Simulation summary

Formula  Symmetry  System  Functional  Remark  Volume [Å³/atom]  lab value
wolframite-type NbO₄Sc  -  -  PET-OMAD-S (machine-learned potential)  -  11.5  -
CGe₂Si₃  No. 156  at 2 gigapascals  SevenNet-0 (machine-learned potential)  -  16.8  -
cubic O₃W  -  -2% isotropic strain within the (110) plane  DFT-LDA  -  13.0  unstrained O3W (P21/c): volume 13.24 Å³/atom (diffraction)
Cu₂GaInO₄  No. 164  -  DFT (r2SCAN)  -  12.3  -
MnFeTi4O8  F-43m  +2% biaxial strain in the (001) plane  SevenNet-0 (machine-learned potential)  -  11.4  -
ordered Mg₀.₂₅Hg₀.₇₅  No. 221  -  PET-OMat-S (machine-learned potential)  -  23.5  -
Mo  Im-3m  +1.2% uniaxial strain along [111]  PET-OMAD-S (machine-learned potential)  -  15.4  unstrained Mo (Im-3m): volume 15.58 Å³/atom (diffraction)
AgGaSb₂Se₅  No. 156  -  PBE+D3(BJ)  -  23.3  -
Fe₂LiNaP₂  No. 99  -  PET-MAD-S 1.6 (machine-learned potential)  -  15.1  -
ordered Ga₀.₅Al₀.₅As  No. 156  -  GFN1-xTB (tight binding)  -  22.8  -
beta-Sn  No. 141  -  vdW-DF  -  31.3  volume 27.05 Å³/atom (diffraction)
CrNaO₂  No. 12  uniaxial strain ε = +3% along [001]  DFT (PBEsol)  -  10.2  -
collinsite (Ca₂H₄MgO₁₀P₂)  -  +1% isotropic strain within the (001) plane  DFT (PBEsol)  -  9.8  unstrained Ca2H4MgO10P2 (P-1): volume 9.77 Å³/atom (diffraction)
ordered Ge₀.₂₅Si₀.₇₅  No. 156  at 4 gigapascals  DFT (PBEsol)  -  19.9  -
CdF₃Li  No. 221  -  BLYP  -  17.6  -
Au₃Pd  No. 139  uniaxial strain ε = -1.5% along [001]  DFT (r2SCAN)  -  16.9  -
C₂SiTa  No. 156  -  DFT (PBEsol)  -  12.1  -
fluorite-type H₂Lu  -  -  DFT (PBE)  -  10.5  volume 10.62 Å³/atom (diffraction)
SiGe  P3m1  +0.5% uniaxial strain along [1-100]  GFN1-xTB (tight binding)  -  23.2  -
LaO₃Y  No. 156  at 5 gigapascals  DFT-LDA  -  13.9  -
Ge4SSeTe2  Pm  -1% biaxial strain in the (010) plane  PET-MAD-S 1.6 (machine-learned potential)  -  25.5  -
InGa2AlSe6  R3  -1% uniaxial strain along [0001]  PET-MAD-S 1.6 (machine-learned potential)  -  22.2  -
La2YAl3O9  Cmmm  -  SevenNet-0 (machine-learned potential)  -  10.8  -
Hf₃N₂  No. 160  -  PET-MAD-S 1.6 (machine-learned potential)  -  13.8  -
ordered MgS₀.₅Se₀.₅  No. 46  -  DFT (PBE)  -  24.9  -
Se₂Zr  No. 164  -  GFN1-xTB (tight binding)  doubtful: it relaxed to a cell whose proportions differ from the given one's by over 8%  24.5  -
AgBiO2  P4mm  -  PBE+D3(BJ)  -  15.2  -
Ge₇Ir₃  No. 229  -  PET-MAD-S 1.6 (machine-learned potential)  -  16.6  -
ordered Cd₀.₅Hg₀.₅I₂  No. 115  -  PBE+D3  -  42.0  -
ordered In₀.₅Ga₀.₅N  No. 160  -  DFT (PBE)  -  14.1  -
Nb  -  -  optB88-vdW  -  18.2  volume 18.56 Å³/atom (diffraction)
ordered Ge₁.₅Si₁.₅N₄  No. 5  uniaxial strain ε = +1.6% along [001]  MACE-MPA-0 (machine-learned potential)  -  10.8  -